DFT results

DFT-r2SCAN run on (1 0 0)-oriented orthorhombic Ir5V surface (#65), 3.8 Å film finished: electron work function = 5.29 eV
r2SCAN+rVV10 run on monoclinic BHO4Zn2 (#4), Fe_Zn center (site 2 of 2), 1 in 8 (remark: doubtful: it relaxed to a cell whose proportions differ from the given one's by over 8%) finished: calculated maximum bandgap in the neighbourhood of the Fermi energy = 1.968 eV, calculated energy separation between the highest filled and lowest empty states = 0.653 eV; vs observed: undoped BHO4Zn2 (P21): band gap = 5.33 eV (powder, 295 K, diffuse reflectance)